{"compound": "NiAs-type BaO", "space_group": "P63/mmc, no. 194", "method": "evGW0@r²SCAN", "calculated band gap [eV]": 3.94, "experiment": "BaO (Fm-3m): band gap 3.8 eV"}
{"compound": "orthorhombic Sc2Te3", "space_group": "Fddd, no. 70", "system": "strained +3.6% in shear between [100] and [001]", "method": "r²SCAN+rVV10", "calculated band gap [eV]": 0.29}
{"compound": "cubic HfSTe", "space_group": "F-43m, no. 216", "method": "r2SCAN meta-GGA", "shear modulus (Hill average) [GPa]": 22.66, "Young's modulus (Hill average) [GPa]": 57.19, "elastic constant C11 [GPa]": 64.44, "elastic constant C12 [GPa]": 27.89, "elastic constant C44 [GPa]": 26.16, "Poisson's ratio (Hill average)": 0.262}
{"compound": "delafossite AgAlO2", "space_group": "R-3m, no. 166", "system": "+1.5% [11-20] uniaxial strain, lateral dimensions fixed", "method": "DFT (PBEsol)", "mean electron mass [electron masses]": 0.50}
{"compound": "C40 TiSi2", "space_group": "P6222", "system": "at 1.5 GPa", "method": "DFT (PBEsol)", "volume [Å³ per atom]": 13.7, "experiment": "TiSi2 (Fddd) at ambient pressure: volume 14.14 Å³/atom (diffraction)"}
{"compound": "cubic Cu3NiTe4", "space_group": "P-43m, no. 215", "method": "DFT (PBEsol)", "volume [Å³ per atom]": 22.3}
{"compound": "rhombohedral NaAg2AlCl6", "space_group": "R3, no. 146", "method": "DFT (PBEsol)", "calculated smallest direct gap [eV]": 2.580}
{"compound": "LaIr2Zn2", "space_group": "I4/mmm", "method": "BLYP", "volume [Å³ per atom]": 19.4}